Calculated properties

## wolframite-type NiMoO4
HSE06 hybrid DFT results
remark: not the ground state
calculated largest energy gap near the Fermi level: 2.811 eV
calculated HOMO-LUMO energy gap ΔEHL: 2.811 eV
largest local magnetic moment (spin contribution): 1.732 μB
observed: band gap = 1.7 eV (polycrystal, 295 K, optical reflectance edge); NiMoO4 (C2/m): ordered moment = 1.45 μB (for Ni, 1.5 K, neutron powder diffraction)